At the DFT (r2SCAN) level, a Pb atom occupying a Cd lattice site (Pb(Cd)) in CdPt3 (Pm-3m, cubic) (sublattice concentration 1/8) shows an electronic DOS in a window of about ±0.4 eV centered on the Fermi energy of 0.771 states/eV per atom.
According to r²SCAN+SOC, a neutral Cs vacancy defect (v(Cs)) in AgCsF3 (I4/mcm, tetragonal) (30-atom supercell) has an electronic DOS in a window of about ±0.4 eV centered on the Fermi energy of 0.223 states/eV per atom.
According to DFT (LDA), Si3C2Ge (P21) has an electronic DOS in a window of about ±0.4 eV centered on the Fermi energy of 0.166 states/eV per atom.
According to rSCAN, Hg4Ca3Sr3 (Amm2, orthorhombic) has an electronic DOS in a window of about ±0.4 eV centered on the Fermi energy of 0.792 states/eV per atom.
According to DFT (PBE), a W atom occupying a Ta lattice site (W(Ta)) in a sheet of PdTa2S6 (16.7% W doping) has an electronic DOS in a window of about ±0.4 eV centered on the Fermi energy of 0.169 states/eV per atom.
According to DFT (PBEsol), a neutral Al antisite on the Cu site (Al(Cu)) in Al6Cu2Ru (P-3m1, trigonal) (36-atom supercell) has an electronic DOS in a window of about ±0.4 eV centered on the Fermi energy of 0.349 states/eV per atom.
At the DFT (LDA) level, a neutral Cr antisite on the Ti site (Cr(Ti)) (site 2 of 2) in CrTi3N4 (P4/mmm, tetragonal) (32-atom supercell) shows an electronic DOS in a window of about ±0.4 eV centered on the Fermi energy of 0.480 states/eV per atom, a spin polarization near EF of -1.69 %, a total spin magnetic moment of the cell of 1.566 Bohr magnetons and a largest on-site spin moment of 2.235 Bohr magnetons.
At the DFT (LDA) level, NiCoHfSi2 (C2/m, monoclinic) shows an electronic DOS in a window of about ±0.4 eV centered on the Fermi energy of 0.626 states/eV per atom.
At the DFT (r2SCAN) level, a neutral Zr vacancy defect (v(Zr)) in Ta2ZrC3 (P-3m1, trigonal) (24-atom supercell) shows an electronic DOS in a window of about ±0.4 eV centered on the Fermi energy of 0.238 states/eV per atom.
At the DFT (LDA) level, Sc2YN3 (P-3m1, trigonal) shows an electronic DOS in a window of about ±0.4 eV centered on the Fermi energy of 0.045 states/eV per atom.
According to revPBE, an As atom occupying a N lattice site (As(N)) (site 2 of 3) in NbTiHfN3 (C2, monoclinic) (sublattice concentration 1/15) has an electronic DOS in a window of about ±0.4 eV centered on the Fermi energy of 0.381 states/eV per atom.
According to DFT (PBE), Fe4STe3 (Fmm2, orthorhombic) has an electronic DOS in a window of about ±0.4 eV centered on the Fermi energy of 0.777 states/eV per atom, a spin polarization near EF of 2.32 % and a largest on-site spin moment of 1.808 Bohr magnetons.
At the DFT (PBEsol) level, Sc5Si3 (P6_3/mcm, hexagonal) shows an electronic DOS in a window of about ±0.4 eV centered on the Fermi energy of 0.702 states/eV per atom.
At the DFT (PBE) level, a neutral O interstitial defect (O(i)) in epsilon-Ti2N (P4_2/mnm, tetragonal) (24-atom supercell) shows an electronic DOS in a window of about ±0.4 eV centered on the Fermi energy of 0.529 states/eV per atom.
At the DFT (PBEsol) level, MnP (Pnma) shows an electronic DOS in a window of about ±0.4 eV centered on the Fermi energy of 0.718 states/eV per atom, a spin polarization near EF of -15.95 % and a largest on-site spin moment of 1.244 Bohr magnetons. As measured, it has an ordered moment of 1.29 μB (for Mn).
At the optB88-vdW level, a Ge atom occupying a Sb lattice site (Ge(Sb)) in famatinite (Cu3SbS4) (sublattice concentration 1/4) shows an electronic DOS in a window of about ±0.4 eV centered on the Fermi energy of 0.340 states/eV per atom.